Computed values

The (010) surface of PdPTe [Cm] (9.1 Å film) was studied in PBE (remark: doubtful: it includes the strain energy of another functional's geometry), where its surface energy per unit area equals 0.50 J/m². Within PBE, Nb<sub>2</sub>MoTaHfC<sub>5</sub> [Imm2] is found to have a mean Mo–neighbor distance (6 nearest neighbors) of 2.228 Å. The neutral point defect V<sub>Te</sub> in HfTe<sub>2</sub> [P-3m1] (27-atom cell, Hf-rich) was studied in PBE (remark: doubtful: it includes the strain energy of another functional's geometry), where its ΔE<sub>f</sub> equals 1.36 eV. The neutral point defect Sn<sub>Te</sub> in a sheet of PtSnTeSSe<sub>2</sub> (36-atom cell) was studied in PBEsol (remark: doubtful), where its conduction band minimum below the vacuum level equals 4.37 eV. The point defect Ge<sub>B</sub> in a sheet of BN (1 in 16) was studied in r²SCAN, where its a equals 2.514 Å, its thickness between the outermost atoms equals 1.436 Å, its ⟨d<sub>NN</sub>⟩ (dopant site, 3-fold coordination) equals 1.810 Å and its areal strain based on area per atom equals 0.957 %. Within HSE06@PBE, a 2D sheet of brucite (H<sub>2</sub>MgO<sub>2</sub>) (4 layers) is found to have a conduction band minimum below the vacuum level of 0.81 eV. SnGeSi<sub>4</sub>O<sub>12</sub> [C2] was studied in SevenNet-l3i5 (machine-learned potential), where its Voigt–Reuss–Hill shear modulus equals 28.32 GPa, its Hill Young's modulus E<sub>H</sub> equals 66.13 GPa, its ω<sub>max</sub>(Γ) of the simulation cell equals 1082 cm-1, its enthalpy of mixing ΔH<sub>mix</sub> from the C2 end members GeSi<sub>2</sub>O<sub>6</sub> and SnSi<sub>2</sub>O<sub>6</sub> equals 4.399 meV atom⁻¹, its VRH Poisson's ratio equals 0.168 and its longitudinal sound velocity v<sub>l</sub> (polycrystalline) equals 4.691 km s⁻¹. The neutral point defect Fe<sub>Bi</sub> (site 1 of 2) in FeBi<sub>2</sub>ScO<sub>6</sub> [R3] (30-atom cell) was studied in PBE, where its total magnetization of the cell equals 20 Bohr magnetons and its highest spin magnetic moment among all atomic sites equals 3.958 Bohr magnetons. Within r²SCAN, H substituting for O (site 3 of 4) in KRbAl2Ge2O8 [P3] (4.17% H) is found to have a total magnetization of the cell of 1 Bohr magnetons and a highest spin magnetic moment among all atomic sites of 0.297 Bohr magnetons. The (100) surface of CsRbO2 [Imm2] (4.2 Å film) was studied in PBEsol, where its surface energy per unit area equals 0.32 J/m². Within PBEsol, IrCoNiSi6 [Imm2] is found to have an a of 3.824 Å, a b of 5.527 Å, a lattice parameter c of 11.51 Å, a density ρ of 6.531 g/cm3, a mean nearest-neighbour distance of 2.321 Å and a closest atom–atom distance of 2.296 Å. The point defect Ge<sub>Ga</sub> in calcite-type GaBO<sub>3</sub> (1 in 8) was studied in LDA, where its total magnetization of the cell equals 0.947 Bohr magnetons and its highest spin magnetic moment among all atomic sites equals 0.323 Bohr magnetons. Within PBEsol, the (001) surface of tetragonal WSi2 [I4/mmm] (7.8 Å film) is found to have a surface energy per unit area of 2.76 J/m². Within HSE06@PBE, a 2D sheet of SnSSe [C2/m] (1 layer) is found to have a calculated electronic band gap of 1.61 eV. Measurements on SnSSe (alloy, P-3m1) find a band gap of 1.59 eV (nanostructure, diffuse reflectance). Within PBEsol, MoW<sub>2</sub>Si<sub>6</sub> (110) [I4/mmm] (9.1 Å film) is found to have an electronic density of states near the Fermi level (within about 0.2 eV) of 0.457 states/eV per atom. The (110) surface of SnPbS2 [P4/mmm] (5.9 Å film) was studied in LDA, where its conduction band minimum below the vacuum level equals 3.25 eV.